First-principles data

Task: estimate the DFT (PBE) result for hexagonal Tb8MnTl3 (P63mc).
Answer: mean atomic volume 28 Å3/atom

Task: estimate the DFT (PBE) result for orthorhombic Ta3Cr2Ga6 (Pmmn).
Answer: mean atomic volume 15 Å3/atom

Task: estimate the DFT (PBEsol) result for orthorhombic ordered W0.5Mo0.5 (Pmmm) (-1.5% biaxial strain parallel to (100)).
Answer: mean atomic volume 15 Å3/atom

Q: What does r2SCAN+D3(BJ) give for rhombohedral Sb2SeTe2 (R3m) (uniaxially strained by +2% along [11-20])?
A: The mean atomic volume is 31 Å3/atom.
As measured, unstrained Sb2SeTe2 (R-3m) has a volume of 30.32 Å³/atom (302 K, diffraction).

Task: estimate the DFT (PBEsol) result for willemite-II silicon nitride (-4.5% biaxial strain parallel to (110)).
Answer: mean atomic volume 9 Å3/atom
As measured, unstrained Si3N4 (P63/m) has a volume of 10.39 Å³/atom (200 K, diffraction).

Q: What does rev-vdW-DF2 give for trigonal HfSSe (P3m1) (uniaxially strained by +1.5% along [1-100])?
A: The mean atomic volume is 23 Å3/atom.

Q: What does rev-vdW-DF2 give for monoclinic ordered GaSe0.75S0.25 (Cm)?
A: The mean atomic volume is 24 Å3/atom.

Q: What does MACE-MPA-0 (machine-learned potential) give for CuSe (P42/mmc)?
A: The mean atomic volume is 21 Å3/atom.
Experimentally, CuSe (P63/mmc) has a volume of 19.31 Å³/atom (diffraction).

Task: estimate the DFT (PBE) result for NiAg (R-3m).
Answer: mean atomic volume 14 Å3/atom

Q: What does r2SCAN meta-GGA give for HfSnS3O (Cm) (+1.2% uniaxial strain along [010])?
A: The mean atomic volume is 21 Å3/atom.

Task: estimate the DFT (PBE) result for monoclinic ordered Ge1.5Si1.5N4 (C2) (-2.4% biaxial strain parallel to (010)).
Answer: mean atomic volume 10 Å3/atom

Task: estimate the SevenNet-0 (machine-learned potential) result for orthorhombic Pb3HfTi2O9 (Cmmm).
Answer: mean atomic volume 13 Å3/atom